How well do first-principles methods describe K2AgIn3Se6 (C2/c)?

### Volume
| source | value | notes |
|---|---|---|
| r2SCAN | 30.64 Å³/atom | calculated |
| PBE | 31.82 Å³/atom | calculated |
| SCAN | 30.31 Å³/atom | calculated |
| HSE06 | 31.11 Å³/atom | calculated |
| B3LYP | 32.76 Å³/atom | calculated |
| revPBE+D3 | 29.71 Å³/atom | calculated |
| r2SCAN+D4 | 30.16 Å³/atom | calculated |
| PBE0 | 31.02 Å³/atom | calculated |
| LDA | 28.34 Å³/atom | calculated |
| vdW-DF2 | 33.53 Å³/atom | calculated |
| r2SCANh | 30.6 Å³/atom | calculated |
| vdW-DF3-opt2 | 30.1 Å³/atom | calculated |
| BEEF-vdW | 32.46 Å³/atom | calculated |
| PBEsol | 29.83 Å³/atom | calculated |
| expt. | 29.69 Å³/atom | 293 K, diffraction |